cubic perovskite potassium trifluoromanganate, +1% (001) biaxial strain by BLYP => largest single-site spin moment (m$_{max}$) 4.468 μB [measured: unstrained KMnF3 (perovskite, Pm-3m): ordered moment 5.1 μB (for Mn, neutron diffraction)]
PdNiCo$_{10}$Fe$_2$Mn$_2$ in No. 139, -1% (001) biaxial strain by DFT (PBEsol) => strain along the (001) plane normal 1.094 %
4H-carborundum in No. 186, -1.5% (0001) biaxial strain by DFT (PBE) => computed minimum vertical band gap 3.349 eV [measured: unstrained SiC (cubic, F-43m): smallest direct gap 6.0 eV (300 K)]
SnMg$_2$GeO$_6$ in No. 8, +1.6% (100) biaxial strain by DFT (PBEsol) => V/N 12.0 A^3/atom
cubic perovskite caesium tin bromide by DFT (PBE) => a 5.910 Å, calculated density 3.952 g/cm³, mean nearest-neighbour (NN) spacing 3.200 Å, shortest center-to-vertex distance in the Cs coordination polyhedron 4.179 Å, first-shell Cs bond distance (max.) 4.179 Å [measured: a = 5.796 Å (cubic perovskite, synchrotron powder XRD)]
cobalt monoaluminide in No. 166 by DFT (PBE) (remark: doubtful) => electronic density of states near the Fermi level (within about 0.2 eV) 0.876 states/eV per atom, mean Fermi velocity ⟨v$_F$⟩ 2.504 10⁵ m/s
MgSi$_3$ in No. 187 by rSCAN => electronic density of states near the Fermi level (within about 0.2 eV) 0.407 states/eV per atom
La2MoN2O2 in P-6m2, at 10 GPa by DFT (PBEsol) => a 3.418 Å, lattice parameter c 9.701 Å, calculated density 7.336 g/cm³, mean nearest-neighbour (NN) spacing 2.171 Å, shortest center-to-vertex distance in the La coordination polyhedron 2.324 Å, first-shell La bond distance (max.) 2.535 Å
baddeleyite-type TiO2 in P21/c by HSEsol => computed minimum vertical band gap 3.731 eV [measured: TiO2 (anatase, I41/amd): smallest direct gap 3.5 eV]
BSbO$_4$ in No. 152 by DFT (r2SCAN) => CBM effective mass 0.48 m_0
SbVO4 in P-6m2 by PBE+D3(BJ) => V/N 12.0 A^3/atom
W$_3$NbO$_8$, two-dimensional structure by DFT (PBE) => electronic density of states near the Fermi level (within about 0.2 eV) 0.112 states/eV per atom
HfTiO4 in Cm, +3% biaxial strain in the (010) plane, other dimensions held by DFT (r2SCAN) => strain energy 28.46 meV per atom, avg. in-plane stress (+ = tension) 10.80 GPa
Sn$_4$GaV$_6$ in No. 166 by DFT (PBE) => ΔH$_f$ 0.09 eV atom⁻¹
Fe$_4$NiMgO$_8$ in No. 160, -2.4% (0001) biaxial strain by rigid-ion Morse (force field) (remark: not the ground state) => V/N 9.8 A^3/atom
TiSiC$_2$ in No. 8, Pm chemical order, 50% hetero-pairs by PBE0 (remark: doubtful: it includes the strain energy of another functional's geometry) => energy difference ΔE with respect to the R3m ordered configuration -0.010 meV per atom
Cu6TaNbSe8 in P-42m, tetragonal by hybrid DFT (HSE06) => computed bandgap 2.30 eV
GaInSe$_2$, two-dimensional structure, under an in-plane biaxial strain of -1.5% by DFT (PBE) (remark: doubtful) => directionally averaged hole effective mass (harmonic mean) 0.334 m_0
Y2Sc3N5 in R-3m, +1% biaxial strain in the (0001) plane by DFT-LDA => a 3.282 Å, lattice parameter c 39.58 Å, calculated density 5.163 g/cm³, mean nearest-neighbour (NN) spacing 2.291 Å, shortest center-to-vertex distance in the Y coordination polyhedron 2.365 Å, first-shell Y bond distance (max.) 2.366 Å
GePbCSn in No. 156 by rev-vdW-DF2 => electronic density of states near the Fermi level (within about 0.2 eV) 0.306 states/eV per atom
A-type yttrium(III) oxide, under 2.5 GPa pressure by GW (G₀W₀@PBE) => computed minimum vertical band gap 5.920 eV [measured: Y2O3 (Ia-3) at ambient pressure: optical gap 5.61 eV (polycrystal, Tauc analysis of the UV absorption edge)]
NdMn2Si2 in I4/mmm, -2% uniaxial strain along [001] by DFT (PBEsol) => electronic density of states near the Fermi level (within about 0.2 eV) 1.562 states/eV per atom, spin polarization near E$_F$ 58.12 %, largest single-site spin moment (m$_{max}$) 2.855 μB, strain energy 2.642 meV per atom, tension-positive uniaxial stress -2.654 GPa [measured: unstrained NdMn2Si2 (I4/mmm): ordered moment 2.83 μB (for Nd, 1.6 K, neutron diffraction)]
Mg4Zn3O7 in R-3m by MACE-MPA-0 (machine-learned potential) => elastic stiffness coefficient c$_{44}$ 64.00 GPa, ν$_H$ 0.286, longitudinal wave speed c$_L$ in a polycrystal 7.391 km/s, S-wave velocity of the polycrystalline material 4.047 km/s, elastic-constant Debye temperature T$_D$ 626.2 K
MnInO$_3$ in No. 194, -1.6% (0001) biaxial strain by TPSS (remark: not the ground state) => net magnetization 0.74 Bohr magnetons per atom